{"compound": "hexagonal Mg1 O3 Zn2 (10-10) surface", "space_group": "#186", "method": "r²SCAN", "IP [eV]": 5.51}
{"compound": "trigonal Fe1 O4 V1", "space_group": "#152", "method": "r2SCAN+U", "net spin moment [Bohr magnetons per atom]": 0.00}
{"compound": "hexagonal Al2 O3", "space_group": "#194", "method": "r²SCAN", "average volume per atom [Å^3/atom]": 9.0, "observed": "Al2 O3 (R-3c): volume 8.48 Å³/atom (diffraction)"}
{"compound": "Na6Ca4(O2)(SO4)6", "space_group": "P3", "method": "r²SCAN", "net spin moment [Bohr magnetons per atom]": 0.00}
{"compound": "rhombohedral C2 Hf1 W1", "space_group": "#160", "method": "r²SCAN", "net spin moment [Bohr magnetons per atom]": 0.00}
{"compound": "cubic Na2 O1", "space_group": "#225", "method": "r2SCAN+rVV10", "ΔEf [eV per atom]": -1.41, "observed": "formation enthalpy -99.45 kcal/mol (291 K)"}
{"compound": "VMo6S8", "space_group": "P1", "method": "r²SCAN", "net spin moment [Bohr magnetons per atom]": 0.09}
{"compound": "YO", "space_group": "P4/nmm", "method": "r2SCAN+rVV10", "average volume per atom [Å^3/atom]": 21.1}
{"compound": "Sr6Mn2Fe2O13", "space_group": "P4/mmm", "method": "r²SCAN", "bulk modulus [GPa]": 136}
{"compound": "trirutile Al2TeO6", "system": "neutral O vacancy defect", "method": "r²SCAN", "change in net spin moment caused by a single vacancy [Bohr magnetons]": 0.00}
{"compound": "cubic Ba4 Ge2 Te3", "space_group": "#216", "method": "r2SCAN+rVV10", "shear modulus G [GPa]": 12, "E [GPa]": 30}
{"compound": "orthorhombic Ga1 Na1 O2", "space_group": "#62", "method": "HSE06", "calculated bandgap energy [eV]": 4.27}
{"compound": "cubic Al3 Co9 Ti4", "space_group": "#221", "method": "r²SCAN", "bulk modulus [GPa]": 172}
{"compound": "SrY3GaS3", "space_group": "Pm-3m", "method": "r²SCAN", "crystallographic density Dx [g/cc]": 4.54, "E_compound − E_competing phases [meV atom⁻¹]": 27, "cohesive energy [eV per atom]": 5.17, "electronic DOS g(EF) [per eV per atom]": 0.09}
{"compound": "Zn4O(BO3)2", "space_group": "F4132", "system": "(211) surface", "method": "r²SCAN", "surface formation energy [J/m^2]": 0.80}
{"compound": "Sc7In3S12", "space_group": "C2/m", "method": "r2SCAN+rVV10", "average volume per atom [Å^3/atom]": 21.6}
{"compound": "CuIr2O6", "space_group": "P321", "system": "(01-11) surface", "method": "r²SCAN", "surface formation energy [J/m^2]": 1.54}
{"compound": "zinc-blende AlP", "method": "r²SCAN", "crystallographic density Dx [g/cc]": 2.34, "E_compound − E_competing phases [meV atom⁻¹]": -589, "cohesive energy [eV per atom]": 4.24, "observed": "density 2.38 g/cm³ (298 K), cohesive energy 4.31 eV per atom (with the zero-point energy taken out)"}
{"compound": "tetragonal Ba1 La2 Ni1 O5", "space_group": "#129", "method": "r2SCAN+U", "shear modulus G [GPa]": 53, "E [GPa]": 135}
{"compound": "Li3In3SiTe4Se4", "space_group": "P2", "method": "an optimally tuned hybrid with spin-orbit coupling", "calculated bandgap energy [eV]": 2.97}
{"compound": "trigonal Cs1 N3 Zr2", "space_group": "#164", "method": "r²SCAN", "crystallographic density Dx [g/cc]": 6.32, "E_compound − E_competing phases [meV atom⁻¹]": -3, "cohesive energy [eV per atom]": 5.83}
{"compound": "MgB7", "space_group": "Imma", "method": "r²SCAN", "crystallographic density Dx [g/cc]": 2.64, "E_compound − E_competing phases [meV atom⁻¹]": -30, "cohesive energy [eV per atom]": 5.79, "observed": "density 2.59 g/cm³ (MgAlB14 type, powder)"}
{"compound": "Ba5In2Ga2Sn4Br2", "space_group": "R-3m", "method": "r2SCAN+rVV10", "ΔEf [eV per atom]": -1.03}
{"compound": "orthorhombic Co1 Ni2 Si3 (021) surface", "space_group": "#65", "method": "r²SCAN", "work function φ [eV]": 4.98}
{"compound": "monoclinic C1 N1 Th1 (111) surface", "space_group": "#12", "method": "r²SCAN", "IP [eV]": 4.52}
{"compound": "L12 HfAl3", "space_group": "Pm-3m", "method": "r²SCAN", "shear modulus G [GPa]": 71, "E [GPa]": 177}
{"compound": "tetragonal Ba1 Ca2 Ru4 Si4", "space_group": "#107", "method": "r²SCAN", "average volume per atom [Å^3/atom]": 20.5}
{"compound": "hexagonal N17 V16", "space_group": "#187", "method": "r²SCAN", "crystallographic density Dx [g/cc]": 6.25, "E_compound − E_competing phases [meV atom⁻¹]": 33, "cohesive energy [eV per atom]": 6.01, "electronic DOS g(EF) [per eV per atom]": 0.21}
{"compound": "CuSc7Zr4N12", "space_group": "R-3m", "system": "rich: N", "method": "r²SCAN", "γ (most stable face and termination, N-rich limit) [J/m^2]": 1.34, "work function Φ for the most stable facet and termination at the N-rich limit [eV]": 3.62}
{"compound": "rhombohedral Al2 Na2 Pt1 (0001) surface", "space_group": "#166", "method": "r²SCAN", "work function φ [eV]": 2.47}
{"compound": "Sc4Ti3ReN8", "space_group": "R-3m", "method": "r²SCAN", "crystallographic density Dx [g/cc]": 6.28, "E_compound − E_competing phases [meV atom⁻¹]": 43, "cohesive energy [eV per atom]": 6.55, "electronic DOS g(EF) [per eV per atom]": 0.30}
{"compound": "tetragonal Bi2 Na1 Ta13", "space_group": "#123", "method": "r2SCAN+rVV10", "average volume per atom [Å^3/atom]": 19.5}